Mg2SnSiN4 in I-4 by DFT (PBE) → cell parameter a 4.738 Å, unit-cell parameter c 8.889 Å, D_calc 4.184 g cm⁻³, ⟨dNN⟩ 1.897 Å, min. internuclear distance 1.775 Å
CaNiGeH in P4/nmm by DFT (PBEsol) → cell parameter a 3.948 Å, unit-cell parameter c 7.561 Å [experiment: a = 4.004, c = 7.765 Å (diffraction)]
Al3P2As in Imm2 by DFT (PBE) → cell parameter a 3.949 Å, unit-cell parameter b 11.85 Å, unit-cell parameter c 5.583 Å, D_calc 2.770 g cm⁻³, ⟨dNN⟩ 2.400 Å, min. internuclear distance 2.388 Å
GaAl3N4 in Cm by DFT (r2SCAN) → cell parameter a 10.08 Å, unit-cell parameter b 6.248 Å, unit-cell parameter c 7.393 Å
In4PbTe3 in I4/mcm, bromine at the tellurium position (Br_Te) (10-fold site), doped with 16.7% bromine by DFT (r2SCAN) → cell parameter a 8.863 Å, unit-cell parameter c 12.76 Å, mean distance between the dopant and its 10 nearest neighbours 3.527 Å, relative variation of the volume per atom -0.272 %
vysotskite (PdS) in P42/m, selenium at the sulfur position (Se_S), 1 of 16 replaced by DFT (PBE) → cell parameter a 6.541 Å, unit-cell parameter c 6.699 Å, mean distance between the dopant and its 4 nearest neighbours 2.451 Å, relative variation of the volume per atom 0.917 %
Pb5SnSe6 in P2/m, silver at the lead position (Ag_Pb) (site 3 of 3), 1 of 10 replaced by DFT (PBE) → cell parameter a 7.466 Å, unit-cell parameter b 4.335 Å, unit-cell parameter c 10.66 Å, mean distance between the dopant and its 6 nearest neighbours 2.950 Å, relative variation of the volume per atom -3.184 %
defect chalcopyrite ZnIn2Te4 by DFT (r2SCAN) → cell parameter a 6.202 Å, unit-cell parameter c 12.49 Å, D_calc 5.566 g cm⁻³, ⟨dNN⟩ 2.712 Å, average distance from In to its 4 nearest neighbors 2.819 Å [experiment: a = 6.12 Å (x-ray diffraction), density = 5.83 g/cm³ (defect chalcopyrite)]
Mo6IrPt in Pm-3, Pb substituting for Pt, 1 in 4 by DFT (PBE) → cell parameter a 5.022 Å, mean distance between the dopant and its 12 nearest neighbours 2.870 Å, relative variation of the volume per atom 1.320 %
BC2N in Pmm2, sulfur at the boron position (S_B), 1 of 8 replaced by DFT (PBEsol) → cell parameter a 2.561 Å, unit-cell parameter b 2.576 Å, unit-cell parameter c 3.751 Å, mean distance between the dopant and its 4 nearest neighbours 1.882 Å, relative variation of the volume per atom 5.989 %
Zr3Ta2C5 in C2/m, sodium at the zirconium position (Na_Zr) (site 2 of 2), 1 of 9 replaced by DFT (r2SCAN) → cell parameter a 5.621 Å, unit-cell parameter b 3.246 Å, unit-cell parameter c 13.52 Å, mean distance between the dopant and its 6 nearest neighbours 2.422 Å, relative variation of the volume per atom 0.139 %
BaSrTi2O6 in R3m by DFT (PBE) → cell parameter a 5.653 Å, unit-cell parameter c 13.93 Å, D_calc 5.386 g cm⁻³, ⟨dNN⟩ 2.056 Å, average distance from Ti to its 6 nearest neighbors 2.008 Å
Ba2ZrSnO6 in P4/mmm, strontium at the barium position (Sr_Ba), 1 of 6 replaced by DFT (PBEsol) → cell parameter a 4.157 Å, unit-cell parameter c 8.242 Å, mean distance between the dopant and its 12 nearest neighbours 2.907 Å, relative variation of the volume per atom -0.633 %
WMoSSe3 in P3m1 by rev-vdW-DF2 → cell parameter a 3.268 Å, unit-cell parameter c 25.78 Å
TiMoPd2Si4 in P4/mmm by DFT (PBEsol) → cell parameter a 4.125 Å, unit-cell parameter c 6.487 Å
Mg2LaTaO6 in R-3, barium at the lanthanum position (Ba_La), 1 of 4 replaced by DFT (PBEsol) → cell parameter a 5.602 Å, unit-cell parameter c 14.33 Å, mean distance between the dopant and its 6 nearest neighbours 2.599 Å, relative variation of the volume per atom 1.667 %